Compound; Space group; Functional; Remark; E_form [eV per atom]; experiment
L11 PtCo; -; LDA; "not the ground state; doubtful: it includes the strain energy of another functional's geometry"; 0.05; PtCo (P4/mmm): formation enthalpy = -25 kJ/mol (thermochemical compilation)
TaHfSi2; R-3m; GGA-PBE; -; -0.32; -